Computed values

monoclinic YScC3N6 in Cm, No. 8 | r2SCAN | median optical transition energy: 6.705 eV
tetragonal Ag2CuAl in P4/mmm, No. 123, lattice fixed to that of Ni2CuAl | r2SCAN | θD^el: 441.7 K
rhombohedral VIn2AlO6 in R3, No. 146 | r2SCAN | formation energy from the elements: -2.39 eV/atom
monoclinic ZnHg2S2Se in C2, No. 5 | rev-vdW-DF2 | formation energy from the elements: -0.35 eV/atom
monoclinic C18H10Cl2O2Te2 in P21/c, No. 14 | rVV10 | electron effective mass m*: 2.19 m_e
rhombohedral ZnIn4P4Se in R3m, No. 160 | PBEsol | average volume per atom: 24.9 Å³/atom
rhombohedral Li3TaSSe3 in R3m, No. 160 | HSE06 | computed bandgap energy: 3.68 eV
tetragonal cadmium gallium telluride (CdGa2Te4) in P-42m, No. 111 | LDA (remark: doubtful: it includes the strain energy of another functional's geometry) | formation energy from the elements: -0.25 eV/atom
FeNi7 in P-6m2 | HISS | net spin moment: 1.13 μ_B/atom
monoclinic Pt6Mn5Ru in C2/m, No. 12 | PBEsol (remark: not the ground state) | average volume per atom: 14.1 Å³/atom
rhombohedral PtGa in R-3m, No. 166 | rev-vdW-DF2 | average volume per atom: 17.5 Å³/atom
cubic AuAl in P213, No. 198 | MS2 | average volume per atom: 16.2 Å³/atom
Ir5Sn2 in P4/mmm | HISS (remark: doubtful: it relaxed to a cell whose proportions differ from the given one's by over 8%) | average volume per atom: 16.5 Å³/atom
tetragonal TiPd6Bi in P4/mmm, No. 123 | r2SCAN | average volume per atom: 16.1 Å³/atom
orthorhombic GaAlPAs in Pmm2, No. 25 | DD-RSH-CAM | computed minimum direct band gap: 2.121 eV
tetragonal SrCu2SiS4 in P-42c, No. 112 | PBEsol | reciprocal of the direction-averaged inverse hole effective mass: 1.347 m_e
orthorhombic Ti4CN3 in Cmmm, No. 65, uniaxially strained by +1.6% along [010], zero transverse strain | r2SCAN | density of states N(E) averaged over approximately EF ± 0.2 eV: 0.370 states/eV per atom | elastic strain energy: 3.934 meV per atom | uniaxial normal stress (compression negative): 8.489 GPa
CuPbSeF in P4/nmm | r2SCAN | incompressibility: 71 GPa
MoCu in R-3m | PET-OMAD-S (machine-learned potential) | ΔE relative to Pmma: 98.05 meV per atom
trigonal HfReSe3Te in P3m1, No. 156 | rVV10 | C13: 16.57 GPa | C33: 45.63 GPa | C44: 14.80 GPa | maximum local spin moment: 0.815 Bohr magnetons | polycrystalline Poisson's ratio ν (Hill average): 0.259
trigonal AuAgCl6 in P312, No. 149, under biaxial strain of +1.5% in the (0001) plane | r2SCAN | elastic strain energy: 1.191 meV per atom | mean in-plane stress (negative in compression): 0.676 GPa
namansilite (NaMnSi2O6), magnetic ordering: ferromagnetic | LAK | net spin moment: 0.40 μ_B/atom
monoclinic Mo2As3 in C2/m, No. 12, under biaxial strain of +1.6% in the (001) plane | r2SCAN+SOC | density of states N(E) averaged over approximately EF ± 0.2 eV: 0.392 states/eV per atom
tetragonal BaLaTi2O6 in P4/mmm, No. 123 | SevenNet-l3i5 (machine-learned potential) | C44: 80.67 GPa | polycrystalline Poisson's ratio ν (Hill average): 0.284 | longitudinal wave speed cL in a polycrystal: 6.656 km s⁻¹ | polycrystalline shear wave velocity: 3.652 km s⁻¹ | θD^el: 518.8 K
Y5NiTe4 in I4/m | MACE-MPA-0 (machine-learned potential) | VRH shear modulus G: 29.70 GPa | Young's modulus E in the Hill approximation: 75.59 GPa | C11: 104.8 GPa | C12: 34.18 GPa | C13: 21.69 GPa | C33: 134.7 GPa
triclinic C9H5N in P-1, No. 2 | rev-vdW-DF2 (remark: doubtful: it includes the strain energy of another functional's geometry) | formation energy from the elements: 0.30 eV/atom
beta-silicon carbide, under biaxial strain of +2% in the (111) plane | PET-OMAD-S (machine-learned potential) | elastic strain energy: 13.83 meV per atom | mean in-plane stress (negative in compression): 10.30 GPa
monoclinic Zr2NiGeSi in C2/m, No. 12, under biaxial strain of -1.2% in the (001) plane | r2SCAN+rVV10 | density of states N(E) averaged over approximately EF ± 0.2 eV: 0.534 states/eV per atom
tetragonal HgSnBi2 in P42/mmc, No. 131 | r2SCAN+SOC | density of states N(E) averaged over approximately EF ± 0.4 eV: 0.536 states/eV per atom
tetragonal dicobalt boride (Co2B) in I4/mcm, No. 140, uniaxial strain ∥ [110]: -1% | HSE12s (remark: doubtful: the cell isn't fully relaxed) | average volume per atom: 9.5 Å³/atom; vs experiment: unstrained Co2B (I4/mcm): volume = 8.85 Å³/atom (diffraction)
VSe in P63/mmc, +2.4% uniaxial strain along [1-100] | r2SCAN (remark: not the ground state) | net spin moment: 1.49 μ_B/atom
rhombohedral Nb3Mo3PbGe in R3, No. 146, uniaxial strain ∥ [0001]: +3% | PBEsol | computed bandgap energy: 0.00 eV